Fe(SCN)2 (C2/m): theory against experiment

Band gap: calculated: rev-vdW-DF2 0.00 eV; DFT-LDA 0.49 eV; GGA-PBEsol 0.00 eV; r²SCAN 0.81 eV; r²SCAN+rVV10 0.78 eV; HSE 2.92 eV | lab: 3.2 eV (powder, diffuse reflectance)
Volume: calculated: r²SCAN 17.33 Å³/atom; r²SCAN+rVV10 16.41 Å³/atom; rev-vdW-DF2 16.11 Å³/atom | lab: 16.92 Å³/atom (10 K, diffraction)